First-principles data

Q: What does r²SCAN give for Pt5AgGe [P4/mmm]?
A: The calculated band gap is 0.00 eV.

Task: estimate the HSE result for bütschliite K2Ca(CO3)2.
Answer: calculated band gap 6.35 eV

Q: What does r2SCAN+rVV10 give for Ca2InBi6 [C2/m]?
A: The calculated band gap is 0.00 eV.

Q: What does HSE give for rubidium potassium technetium oxide (Rb3KTc2O8) [P-3m1, No. 164]?
A: The calculated band gap is 1.54 eV.

Task: estimate the HSE result for titanium iron arsenide (Ti2Fe3As2) [R3m, No. 160].
Answer: calculated band gap 1.74 eV

Q: What does GW (G0W0 from r2SCAN) give for trirutile MgTa2O6?
A: The calculated band gap is 4.80 eV.
As measured, it has an optical gap of 4.28 eV (at an unstated temperature, from the absorption edge in transmission, on a single crystal).

Q: What does r²SCAN give for cesium potassium palladium hydride (CsKPdH4) [I-4m2, No. 119]?
A: The calculated band gap is 2.84 eV.

Task: estimate the HSE result for Co2 O8 P2 Ra1 [R-3, No. 148].
Answer: calculated band gap 3.96 eV